DFT results

[PBEsol] PbGe in #216, +0.8% uniaxial strain along [111]: density of states within about 0.2 eV of the Fermi level = 0.164 states/eV per atom, mean Fermi velocity = 8.171 10⁵ m/s, energy relative to the unstrained cell = 0.412 meV/atom, uniaxial stress, positive in tension = 0.585 GPa
[PBE] Cu3FeSi4 in #146, at 7.5 GPa: density of states within about 0.2 eV of the Fermi level = 0.413 states/eV per atom
[TPSS] RuPt in R-3m, +1% biaxial strain in the (0001) plane: density of states within about 0.2 eV of the Fermi level = 1.404 states/eV per atom, mean Fermi velocity = 4.414 10⁵ m/s, energy relative to the unstrained cell = 5.290 meV/atom, mean in-plane stress, positive in tension = 5.946 GPa
[PBE] SmRuSi in #129: density of states within about 0.2 eV of the Fermi level = 2.663 states/eV per atom, spin polarisation near the Fermi level = 86.77 %, largest spin moment on one atom = 5.498 μB
[r2SCAN] NbWO5 in #107: density of states within about 0.2 eV of the Fermi level = 0.270 states/eV per atom
[r2SCAN] Hf4Nb in #164, at 0.5 GPa: density of states within about 0.2 eV of the Fermi level = 0.748 states/eV per atom
[LDA] TaCo2 in #227: density of states within about 0.2 eV of the Fermi level = 1.461 states/eV per atom, spin polarisation near the Fermi level = -10.14 %, largest spin moment on one atom = 0.222 μB
[WC] Fe3Co2Ni in #123: density of states within about 0.2 eV of the Fermi level = 1.029 states/eV per atom, spin polarisation near the Fermi level = -71.33 %, largest spin moment on one atom = 2.807 μB
[PBE] ordered PtSi0.25Ge0.75 in #6, at 6 GPa: density of states within about 0.2 eV of the Fermi level = 0.248 states/eV per atom
[LDA] TiN, -1.5% biaxial strain in the (110) plane: density of states within about 0.2 eV of the Fermi level = 0.384 states/eV per atom, mean Fermi velocity = 7.528 10⁵ m/s, energy relative to the unstrained cell = 9.185 meV/atom, mean in-plane stress, positive in tension = -10.58 GPa
[rVV10] AlSb in P4/mmm (remark: doubtful): density of states within about 0.2 eV of the Fermi level = 0.491 states/eV per atom, mean Fermi velocity = 9.266 10⁵ m/s
[rev-vdW-DF2] SnSi2CGe2 in #156: density of states within about 0.2 eV of the Fermi level = 0.270 states/eV per atom
[WC] rutile WO2 in #136, on the lattice of IrO2: density of states within about 0.2 eV of the Fermi level = 0.867 states/eV per atom
[PBE] Nb2Ru4CuAl3 in #38, +1.6% biaxial strain in the (010) plane: density of states within about 0.2 eV of the Fermi level = 0.518 states/eV per atom
[PBE] Sb3InO4Se2 in #38, at 8 GPa: density of states within about 0.2 eV of the Fermi level = 0.072 states/eV per atom
[LDA] ZnTiIr2 in #225, -2.4% biaxial strain in the (111) plane (remark: doubtful): density of states within about 0.2 eV of the Fermi level = 0.093 states/eV per atom
[vdW-DF-cx] PdTiMoSe6, isolated sheet, -2.4% biaxial strain in its plane (remark: doubtful): density of states within about 0.2 eV of the Fermi level = 0.175 states/eV per atom
[LDA] ZrMo3C2N2 in #164, +2% biaxial strain in the (11-20) plane: density of states within about 0.2 eV of the Fermi level = 0.378 states/eV per atom
[LDA] CaCu5-type LaCo5 in #191: density of states within about 0.2 eV of the Fermi level = 1.766 states/eV per atom, spin polarisation near the Fermi level = -77.06 %, largest spin moment on one atom = 1.515 μB; vs measured: ordered moment = 1.6 μB (for Co, 293 K, time-of-flight neutron powder diffraction)
[optB88-vdW] CuAl2-type Mo2B, +2% biaxial strain in the (001) plane: density of states within about 0.2 eV of the Fermi level = 0.786 states/eV per atom
[PBE] Ba2TiMnSb4 in #119 (remark: doubtful): density of states within about 0.2 eV of the Fermi level = 0.523 states/eV per atom, spin polarisation near the Fermi level = -79.74 %, largest spin moment on one atom = 3.619 μB
[PBE] TaWCo6 in #187, no spin: density of states within about 0.2 eV of the Fermi level = 0.999 states/eV per atom, energy relative to the ferromagnetic start = 0.09 meV per Co atom
[GFN1-xTB (tight binding)] NbTiS4 in #187: density of states within about 0.2 eV of the Fermi level = 1.167 states/eV per atom
[PBEsol] Fe4CoPt2Ni in #8, -1.5% biaxial strain in the (001) plane: density of states within about 0.2 eV of the Fermi level = 0.851 states/eV per atom, spin polarisation near the Fermi level = -34.36 %, largest spin moment on one atom = 2.744 μB, energy relative to the unstrained cell = 4.744 meV/atom, mean in-plane stress, positive in tension = -4.410 GPa